DFT results

r2SCAN+rVV10 gives the (01-18) surface of ZnInSbSe (space group R3m) a surface energy γ of 0.42 J/m2.
r2SCAN predicts that tetragonal TiMnSb (space group P4/nmm, No. 129) has a calculated density of 6.74 g/cm³, a signed distance to the hull of all other phases (positive above) of -26 meV/atom, a cohesive energy of the solid of 3.89 eV atom⁻¹ and a DOS at the Fermi level of 0.43 per eV per atom.
the study of adsorption in HSE06 (starting from r2SCAN's structures) gives the orthorhombic Ti₄GeN₂ (130) surface (space group Cmcm, No. 63) a HSE06 ΔE_ads(Cl) of -2.691 eV.
r2SCAN predicts that tetragonal Ti₄Co₄Ge₇ (space group I4/mmm, No. 139) has a particle elongation (Gibbs–Wulff construction) of 1.04, a flatness of the equilibrium crystal shape of 1, a Wulff area fraction of the main facet family of 20 %, an average surface energy γ_avg of the Wulff particle of 1.74 J/m2, an energy of formation for a particle 5 nanometres in size of -0.260 eV atom⁻¹ and a sphericity of the Wulff shape of 0.98.
HSE06 gives 3R-copper indium oxide a V/N of 13.7 Å³ per atom. Measurements on it find a volume of 13.60 Å³/atom (diffraction).
r2SCAN gives beta-gallium oxide (ISPIN = 1) an enthalpy of formation of -2.09 eV atom⁻¹. Measurements on Ga2O3 (β, monoclinic, C2/m) find a formation enthalpy of -1089.1 kJ/mol.
r2SCAN+rVV10 predicts that the orthorhombic YPdZn (210) surface (space group Pnma, No. 62) has a surface energy γ of 1.36 J/m2.
the study of a defect (r2SCAN, against HSE06's band edges) gives zinc at the gallium position in cubic Ga₃AlP₄ (space group P-43m, No. 215) a formation energy of the dopant with the Fermi level at midgap of -0.04 eV.
r2SCAN gives the (01-12) surface of mu-Nb6Fe7 (space group R-3m) a surface energy γ of 2.64 J/m2.
a fit to the RPA's screening (on r2SCAN's bands) predicts that tetragonal NaGaTe₂ (space group I4/mcm, No. 140) has an inverse screening radius of 1.14 Å⁻¹.
r2SCAN predicts that CsZn4As3 (space group P4/mmm) has a magnetic moment of 0.00 μ_B/atom.
r2SCAN gives monoclinic Cu₁₆In₇VO₃₂ (space group C2, No. 5) (remark: the magnetic order is undecided) a magnetic moment of 0.11 μ_B/atom.